Formula & Symmetry & System & Functional & Volume [Å³ per atom] & observed \\
\hline
MgSiTeO$_{5}$ & No. 15 & - & r2SCAN+rVV10 & 12.9 & - \\
InMoO$_{3}$ & No. 161 & - & r2SCAN+U & 12.5 & - \\
Sr2CuFeN2 & P42/mnm & - & r2SCAN & 17.6 & - \\
CdSnAs$_{2}$ & No. 166 & - & r2SCAN+rVV10 & 22.5 & - \\
ScSiBi$_{4}$ & No. 129 & - & r2SCAN+rVV10 & 28.9 & - \\
CaCuSnS2 & P4/nmm & - & r2SCAN & 21.4 & - \\
AgTiVO$_{5}$ & No. 14 & - & r2SCAN+rVV10 & 12.9 & - \\
CuFe3O5 & P-62m & - & r2SCAN+U & 19.0 & - \\
CuPtSe$_{2}$ & No. 10 & - & r2SCAN+rVV10 & 18.6 & - \\
TiWSn2 & P-3m1 & - & r2SCAN & 24.1 & - \\
Co$_{5}$Ti$_{7}$N$_{6}$ & No. 123 & - & r2SCAN & 10.4 & - \\
ScSbS$_{3}$ & No. 62 & - & HSE06+D3 & 19.9 & - \\
VP & No. 109 & - & r2SCAN+rVV10 & 13.1 & VP (P63/mmc): volume 13.62 Å³/atom (diffraction) \\
BiCu(CO$_{3}$)$_{2}$ & No. 60 & - & r2SCAN+rVV10 & 11.5 & - \\
BiNbO3 & P21 & - & r2SCAN+rVV10 & 16.0 & - \\
Ga$_{5}$RuO$_{4}$ & No. 123 & - & r2SCAN & 13.0 & - \\
PdTe$_{4}$ & No. 11 & - & r2SCAN+rVV10 & 26.9 & - \\
InI$_{2}$ & No. 52 & - & HSEsol & 42.0 & volume 42.98 Å³/atom (diffraction) \\
IrAsSe$_{4}$ & No. 10 & spin polarisation off & r2SCAN+rVV10 & 22.0 & - \\
Ni2InAlO5 & Pmma & - & r2SCAN+U & 10.6 & - \\
Fr2Nd2MgCdPo6 & P3m1 & - & r2SCAN+rVV10 & 42.1 & - \\
Sr$_{2}$Mg$_{3}$O$_{5}$ & No. 12 & - & r2SCAN & 12.6 & - \\
Y$_{2}$Ti$_{2}$O$_{7}$ & No. 12 & - & r2SCAN & 14.7 & Y2Ti2O7 (Fd-3m): volume 11.70 Å³/atom (293 K, diffraction) \\
Ga2TiO4Se & Pba2 & - & r2SCAN+U+rVV10 & 13.2 & - \\
V$_{4}$CrRh & No. 65 & - & r2SCAN & 13.0 & - \\
Cs3FeI3Br2F & Pc & - & r2SCAN+U & 40.5 & - \\
Co$_{3}$TiS$_{5}$ & No. 8 & - & r2SCAN+rVV10 & 18.2 & - \\
ZnScO$_{2}$ & No. 143 & - & r2SCAN & 12.4 & - \\
VMn2GeC & Cmcm & - & r2SCAN & 11.8 & - \\
Tc$_{4}$Os$_{3}$Al & No. 6 & - & r2SCAN & 14.1 & - \\
TiNi$_{5}$Ge & No. 107 & - & r2SCAN & 11.4 & - \\
La6O8(O2) & P21/c & - & r2SCAN & 16.0 & - \\